Simulation summary

rhombohedral cesium germanium chloride in R3m, No. 160 by AM05 -> V/N 33 A^3/atom
NiYC$_2$ in Amm2, No. 38 by MS2 -> V/N 12 A^3/atom
SrCd2Sb2 in P-3m1 by RPBE -> V/N 33 A^3/atom; vs lab value: volume = 30.04 Å³/atom (diffraction)
omeiite (OsAs2) in Pnnm by DFT (PBEsol) -> V/N 17 A^3/atom; vs lab value: volume = 16.66 Å³/atom (298 K, diffraction)
molybdenum tribromide in Pmmn, No. 59 by PBE+U -> V/N 40 A^3/atom; vs lab value: volume = 28.53 Å³/atom (diffraction)
Mg3Al2Si3O12 in Ia-3d by DFT (PBE) -> V/N 10 A^3/atom; vs lab value: volume = 9.40 Å³/atom (diffraction)
SnAu$_2$K$_2$S$_4$ in P-1, No. 2 by vdW-DF3-opt2 -> V/N 26 A^3/atom; vs lab value: volume = 26.85 Å³/atom (diffraction)
HgIn2Te4 in I-42m by DFT (PBEsol) -> V/N 34 A^3/atom; vs lab value: HgIn2Te4 (I-4): volume = 33.81 Å³/atom (diffraction)
MnP-type palladium monogermanide in Pnma, No. 62 by AM05 -> V/N 16 A^3/atom; vs lab value: volume = 15.75 Å³/atom (diffraction)
calcium hexaboride in Pm-3m, No. 221 by optB86b-vdW -> V/N 10 A^3/atom; vs lab value: volume = 10.21 Å³/atom (diffraction)
layered VLiO$_2$ in R-3m, No. 166 by r²SCAN+D3 -> V/N 9 A^3/atom
ilmenite (iron(II) titanate) by PBE+D3 -> V/N 10 A^3/atom; vs lab value: volume = 10.53 Å³/atom (diffraction)
orthorhombic calcium bromide by SCAN -> V/N 33 A^3/atom; vs lab value: volume = 32.74 Å³/atom (diffraction)
D023 ZrAl3 in I4/mmm by hybrid DFT (HSE06) -> V/N 17 A^3/atom; vs lab value: volume = 17.34 Å³/atom (diffraction)
tetragonal lanthanum dicarbide in I4/mmm, No. 139 by BLYP -> V/N 18 A^3/atom; vs lab value: volume = 16.95 Å³/atom (diffraction)
Bi$_4$Pb$_7$Se$_{13}$ in C2/m, No. 12 by DFT (PBE) -> V/N 30 A^3/atom; vs lab value: volume = 28.43 Å³/atom (100 K, diffraction)